DFT results

Crystal; Space group; Case; Functional; Average volume per atom [Å³/atom]; experiment
InGa4P2As3; R3m; -; HSE12; 22.8; -
La2RuZn3; R-3m; -; PBEsol; 19.1; -
half-Heusler titanium cobalt antimonide; #216; -1% uniaxial strain along [110]; PBEsol; 16.3; -
ordered GaAs0.8P0.2; #44; -; MACE-MPA-0 (machine-learned potential); 23.0; -
Ag3Pt; #221; -; HSE12; 16.8; -
AgTeF6; #225; -; r2SCAN-L; 19.8; -
B3PAsSb; P3m1; at 2 GPa; r2SCAN; 14.3; -
B2 ReTi; -; -; AM05; 14.6; volume = 15.16 Å³/atom (diffraction)